First-principles data

formula & symmetry & experimental value & method & remark & result \\
\hline
orthorhombic AlAu$_{8}$Sc$_{2}$ & Immm & - & DFT (r2SCAN) & - & formation enthalpy -0.55 eV/atom \\
monoclinic Sn$_{4}$Cu$_{4}$Tm$_{3}$ & C2/m & - & DFT (r2SCAN) & 4f levels left out & theoretical bandgap 0.00 eV \\
triclinic NaCuI$_{3}$O$_{9}$ & P$\bar{1}$ & - & DFT (r2SCAN) & - & hole effective mass at 5° from the c axis 5.2 m_e; hole effective mass m$_{h}$* at 11° to the [1$\bar{1}$0] axis 20 m_e \\
rhombohedral PmCe$_{3}$K$_{4}$S$_{8}$ & R$\bar{3}$m & - & r2SCAN+rVV10 & - & m$_{e}$* in the ab plane 1.4 m_e; effective electron mass in the c direction 1.1 m_e \\
rhombohedral LuCmN$_{2}$ & R$\bar{3}$m & - & hybrid DFT (HSE06) & - & theoretical band gap in one spin channel 1.80 eV \\
orthorhombic VCsSe$_{3}$ & C222$_{1}$ & - & r2SCAN+rVV10 & - & imaginary part of the dielectric constant due to interband transitions at 0.5 eV 4.4; imaginary part of the dielectric constant due to interband transitions at 0.75 eV 1.9; imaginary part of the dielectric constant due to interband transitions at 1 eV 3.3; imaginary part of the dielectric constant due to interband transitions at 1.25 eV 4.3; imaginary part of the dielectric constant due to interband transitions at 1.5 eV 11; imaginary part of the dielectric constant due to interband transitions at 2 eV 8.2 \\
Sr2NiPd3Sb4 & P-4m2 & - & hybrid DFT (HSE06) & - & theoretical band gap in the presence of spin-orbit coupling 0.00 eV \\
tetragonal CoYC & P4$_{2}$/mmc & - & DFT (r2SCAN) & - & PDOS(E$_{F}$) of yttrium 4d orbitals per eV per atom of Y 0.080; PDOS(E$_{F}$) of cobalt 3d orbitals per eV per atom of Co 0.51; PDOS(E$_{F}$) of carbon 2p orbitals per eV per atom of C 0.084 \\
monoclinic IrNiCa$_{2}$O$_{6}$ & C2/m & - & r2SCAN+U & - & stiffness coefficient c$_{46}$ -11.2 GPa \\
Y3RuB7 & Cmcm & - & DFT (r2SCAN) & - & ρ × λ (worst axis) 71.4 ×10⁻¹⁶ Ω m² \\
orthorhombic Nb$_{3}$TiB$_{4}$ & Pmm2 & - & DFT (r2SCAN) & - & B$_{0}$ 259 GPa \\
orthorhombic Ru$_{2}$TaP & Pnma & - & DFT (r2SCAN) & - & ⟨q$_{Bader}$⟩(Ta) 1.46 e; ⟨q$_{Bader}$⟩(Ru) -0.39 e; ⟨q$_{Bader}$⟩(P) -0.67 e \\
orthorhombic CoVB & Pmma & - & DFT (r2SCAN) & - & net magnetization 0.63 T; P(E$_{F}$) 53 % \\
monoclinic GdSrLiS$_{3}$ & C2/m & - & DFT (r2SCAN) & - & electron m* (∥ b) 0.31 m_e; effective electron mass in the c direction 0.43 m_e; conduction-band effective mass along the bc-plane normal 1.1 m_e \\
delafossite InCuO$_{2}$ & - & - & r2SCAN shifted to the HSE06 gap & - & theoretical onset energy in excess of the band gap E$_{g}$ 1.40 eV; direct absorption onset at α = 10 μm⁻¹ 4.79 eV; direct optical absorption coefficient α at λ = 589 nm 0.00 per μm; ideal solar cell efficiency for a 0.5 μm thick absorber with direct absorption only 2.6 % \\
trigonal CoBaO$_{2}$ & P3$_{1}$21 & - & r2SCAN+U & - & zz component of the Ba electric-field-gradient tensor in its principal axis system -4.84 ×10²¹ V/m²; asymmetry parameter of the electric field gradient at Ba 0.45; Ba NQCC (absolute value) 27.6 MHz; maximum barium nuclear quadrupole resonance (NQR) frequency 14.3 MHz; zz component of the Co electric-field-gradient tensor in its principal axis system 4.42 ×10²¹ V/m²; asymmetry parameter of the electric field gradient at Co 0.87 \\
PbTh$_2$N$_2$ & I4/mmm & - & DFT (r2SCAN) & - & ⟨q$_{Bader}$⟩(Pb) -1.07 e; ⟨q$_{Bader}$⟩(Th) 2.27 e; ⟨q$_{Bader}$⟩(N) -1.73 e \\
orthorhombic GaSm$_{3}$O$_{6}$ & Cmc2$_{1}$ & - & DFT (r2SCAN) & - & m$_{h}$* along c 0.90 m_e; m*$_{h}$,b 7.8 m_e; hole effective mass along a 11 m_e \\
Li3ZnGa & P21/m & - & DFT (r2SCAN) & - & ħω_p (intraband, unscreened) 5.44 eV; smallest eigenvalue of the unscreened plasma frequency tensor 3.92 eV; first (lowest) plasmon energy 12.06 eV; Q$_{LSP}$ (−ε′/ε″) at 633 nm 0.18; solar energy absorption of an opaque layer 40 %; T$_{lum}$ (film thickness 10 nm) 37 % \\
orthorhombic SnNi$_{2}$Sb & Pmmn & - & DFT (r2SCAN) & - & theoretical band gap in the presence of spin-orbit coupling 0.00 eV \\
tetragonal CoMn$_{2}$Ti$_{3}$ & P4/mmm & - & DFT (r2SCAN) & - & B$_{0}$ 136 GPa \\
C3H5N9O4 & P21/m & - & r2SCAN+rVV10 shifted to the HSE06 gap & - & refractive index n$_{b}$ at 589 nm 1.50; refractive index at 589 nm in a direction 26° from the a axis 2.05; principal refractive index at 589 nm (axis inclined 45° to c) 2.67 \\
monoclinic Pb$_{5}$S$_{2}$Br$_{6}$ & C2/m & - & r2SCAN+rVV10 & - & theoretical smallest direct gap 2.14 eV; theoretical band gap in the presence of spin-orbit coupling 1.73 eV \\
K4Ca(CN2)3 & Im-3m & - & DFT (r2SCAN) & - & ⟨q$_{Bader}$⟩(K) 0.81 e; ⟨q$_{Bader}$⟩(Ca) 1.63 e; ⟨q$_{Bader}$⟩(C) 1.64 e; ⟨q$_{Bader}$⟩(N) -1.63 e \\
monoclinic Al$_{8}$Rh$_{2}$Ge & C2/m & - & DFT (r2SCAN) & - & first-neighbor distance r(Al–Al) 2.42 angstrom; d$_{NN}$(Rh–Al) 2.52 angstrom; d$_{NN}$(Al–Ge) 2.58 angstrom \\
orthorhombic In$_{2}$Au$_{3}$Ge & Cmc2$_{1}$ & - & DFT (r2SCAN) & - & zz component of the In electric-field-gradient tensor in its principal axis system -4.39 ×10²¹ V/m²; asymmetry parameter of the electric field gradient at In 0.41; In NQCC (absolute value) 82.0 MHz; maximum indium nuclear quadrupole resonance (NQR) frequency 13.5 MHz; zz component of the Ge electric-field-gradient tensor in its principal axis system 4.76 ×10²¹ V/m²; asymmetry parameter of the electric field gradient at Ge 0.70 \\
orthorhombic LiBa$_{2}$AlC$_{4}$N$_{8}$ & P2$_{1}$2$_{1}$2$_{1}$ & - & r2SCAN+SOC & - & valence-band spin splitting Δ$_{v}$ 1 meV; spin splitting Δ$_{CB}$ 0.00 meV \\
orthorhombic Co$_{2}$MgCaF$_{8}$ & Cmmm & - & r2SCAN+U & - & zz component of the Ca electric-field-gradient tensor in its principal axis system 3.40 ×10²¹ V/m²; asymmetry parameter of the electric field gradient at Ca 0.18; Ca NQCC (absolute value) 3.35 MHz; maximum calcium nuclear quadrupole resonance (NQR) frequency 0.716 MHz; zz component of the Mg electric-field-gradient tensor in its principal axis system 0.50 ×10²¹ V/m²; asymmetry parameter of the electric field gradient at Mg 0.60 \\
tetragonal AlRh$_{5}$Mg$_{2}$Si$_{2}$ & P4/mbm & - & DFT (r2SCAN) & - & atomic volume 14.5 A^3/atom \\
hexagonal BaSi$_{4}$O$_{9}$ & P$\bar{6}$c2 & - & DFT (r2SCAN) & - & m$_{e}$* in the ab plane 0.80 m_e; effective electron mass in the c direction 0.44 m_e \\
Sr2GaAlS5 & Cmc21 & - & DFT (r2SCAN) & - & ⟨q$_{Bader}$⟩(Sr) 1.54 e; ⟨q$_{Bader}$⟩(Ga) 1.31 e; ⟨q$_{Bader}$⟩(Al) 2.31 e; ⟨q$_{Bader}$⟩(S) -1.34 e \\
triclinic C$_{6}$H$_{7}$N$_{5}$O$_{4}$S & P$\bar{1}$ & volume 10.37 Å³/atom (298 K, diffraction) & r2SCAN+rVV10 & - & atomic volume 9.8 A^3/atom \\